Simulation summary

- orthorhombic HfZrTi2O8 in C222, biaxial ε∥ = +1%, (100) plane: DFT (r2SCAN) longest Zr bond length in the first coordination shell 2.175 Å, strain component in the direction normal to (100) -1.173 %
- GeBi2SeTe3, nanosheet: r²SCAN+rVV10 calculated band gap 1.01 eV
- CuGaS2 in P4/mmm: DFT-LDA lowest q = 0 optical phonon frequency ν_opt (minus sign if imaginary) 75.21 1/cm
- rhombohedral Ga5PAs4 in R3m, biaxial ε∥ = +1%, (0001) plane: DFT (PBE) (remark: doubtful: the gap is so narrow that the bands may be inverted) hole eff. mass (directional harmonic avg.) 0.052 m₀
- cubic LaTiO3 in Pm-3m, at 3 GPa: WC cell volume per atom 11.8 Å^3/atom [experiment: LaTiO3 (Pm-3m) at ambient pressure: volume = 12.05 Å³/atom (diffraction)]
- monoclinic CoPdSi2 in P2_1, -3% strain applied along the [010] axis: DFT (PBEsol) cell volume per atom 12.1 Å^3/atom
- tetragonal CaPd2Ge2 in I4/mmm, under an applied pressure of 8 GPa: DFT (r2SCAN) cell volume per atom 17.5 Å^3/atom
- Fe4RhCo3 in P4/mmm: DFT (PBEsol) magnetic moment 2.18 Bohr magnetons per atom
- monoclinic W2Mo2STe7 in Pm: rev-vdW-DF2 length of lattice vector a 6.036 Å, b lattice parameter 3.489 Å, c lattice constant 14.01 Å, mass density 8.358 g/cm^3, average distance from each atom to its closest neighbor 2.652 Å, conventional unit cell angle β 90.15 degrees
- monoclinic Ge2Sb2Se2Te3 in Cm, +1.5% strain applied along the [100] axis: vdW-DF-cx (remark: doubtful: the gap is so narrow that the bands may be crossed or inverted) calculated direct band gap 0.143 eV
- tetragonal EuOs4B4 in P4_2/n: PBE+U length of lattice vector a 7.626 Å, c lattice constant 4.017 Å
- rhombohedral ReSTe in R3m: DFT-LDA density of states within about 0.2 eV of the Fermi energy 0.719 states/eV per atom, average electron speed at the Fermi level 3.335 10⁵ m/s
- tetragonal Tl2TaNbO6 in P4/mmm, +3% axial strain along [110] at fixed cross-section: MACE-MPA-0+D3(BJ) (machine-learned potential) strain-induced change in total energy 11.43 meV/atom, longitudinal stress in uniaxial tension (+) or compression (−) 8.768 GPa
- cubic Mg3NH3 in Pm-3m: PET-OMat-S (machine-learned potential) bulk modulus 80 GPa
- monoclinic LiLaO2 in C2/m: MACE-MPA-0 (machine-learned potential) cell volume per atom 18.0 Å^3/atom
- trigonal YLuO3 in P3m1, -3% (0001) biaxial strain, out-of-plane dimension fixed: SCAN (remark: doubtful) me* 0.83 m₀